DFT results

| Crystal | Space group | Case | experimental value | Theory | Resistivity at 300 K [μΩ cm] |
|---|---|---|---|---|---|
| TiAl | Pnma | - | TiAl (P4/mmm): resistivity 31 μΩ cm (295 K) | DFT-PBEsol | 55.3 |
| H-phase Ti2AlC | - | +1.5% (0001) biaxial strain | unstrained Ti2AlC (P63/mmc): resistivity 22.6 μΩ cm (298 K, electrical conductivity) | DFT-PBEsol | 11.8 |
| AuCu3-type YIn3 | Pm-3m | at 4 GPa | YIn3 (Pm-3m) at ambient pressure: resistivity 8 μΩ cm (single crystal, 295 K, four-wire resistance) | DFT-PBEsol | 10.8 |
| ZrNb2C3 | P-3m1 | - | - | DFT-PBEsol | 22.5 |